When vacancy-ordered double perovskite Cs2PbCl6 is calculated with RPBE, the average volume per atom is 36.4 Å³/atom. Measurements on Cs2PbCl6 (Fm-3m) find a volume of 31.57 Å³/atom (diffraction).
We ran GFN1-xTB (tight binding) on trigonal ordered Ge0.25Si0.75 (space group No. 156) and found that its average volume per atom is 22.6 Å³/atom.
When NdZn2Si2 (space group I4/mmm) is calculated with SevenNet-l3i5 (machine-learned potential), the average volume per atom is 18.5 Å³/atom.
When Pb4C3Ge (space group Amm2) is calculated with r2SCAN, the average volume per atom is 21.9 Å³/atom.
When rhombohedral Li8SnO6 (space group No. 148) is calculated with PET-OMat-S (machine-learned potential), the average volume per atom is 9.0 Å³/atom. In the lab, it shows a volume of 8.77 Å³/atom (diffraction).
When monoclinic VPtSSe3 (space group No. 6) is calculated with PBE+D3(BJ), the average volume per atom is 19.1 Å³/atom.
When trigonal VMoN2 (space group No. 164) (under biaxial strain of +3% in the (0001) plane) is calculated with WC, the average volume per atom is 9.6 Å³/atom.
When tetragonal SiWO5 (space group No. 107) (at 9 GPa) is calculated with MACE-MPA-0 (machine-learned potential), the average volume per atom is 14.4 Å³/atom.